DFT results

1. CaTl3 [Pm-3m]: LDA volume 25.8 A^3/atom; vs measured: volume 27.54 Å³/atom (diffraction)
2. rock-salt SrSe [Fm-3m]: PET-OMAD-S (machine-learned potential) volume 29.7 A^3/atom; vs measured: volume 30.23 Å³/atom (diffraction)
3. matlockite-type PbFI: PET-OMAD-S (machine-learned potential) volume 26.5 A^3/atom; vs measured: volume 26.33 Å³/atom (293 K, diffraction)
4. HfIr3 [Pm-3m], -1.2% biaxial strain in the (001) plane: r2SCAN volume 15.1 A^3/atom; vs measured: unstrained HfIr3 (Pm-3m): volume 15.23 Å³/atom (diffraction)
5. Al2NP [R3m, #160], biaxially strained by -2.4% in the (0001) plane: PBE+D3(BJ) volume 14.3 A^3/atom
6. delafossite CuRhO2, biaxially strained by +0.8% in the (0001) plane: PBEsol volume 11.8 A^3/atom; vs measured: unstrained CuRhO2 (R-3m): volume 11.71 Å³/atom (diffraction)
7. intermetallic Ru5Ir [R32, #155]: PBE volume 13.8 A^3/atom
8. α-Ta2C [P-3m1]: SevenNet-0 (machine-learned potential) volume 14.0 A^3/atom; vs measured: volume 13.77 Å³/atom (293 K, diffraction)
9. AgGaSn [R3m]: r2SCAN volume 21.2 A^3/atom
10. intermetallic WMo3 [P4/mmm, #123]: r2SCAN volume 15.7 A^3/atom
11. niobium diphosphide [P6/mmm, #191]: PBE volume 14.8 A^3/atom
12. tungsten ruthenium nitride (WRuN) [P4/nmm, #129]: PET-OMAD-S (machine-learned potential) volume 11.4 A^3/atom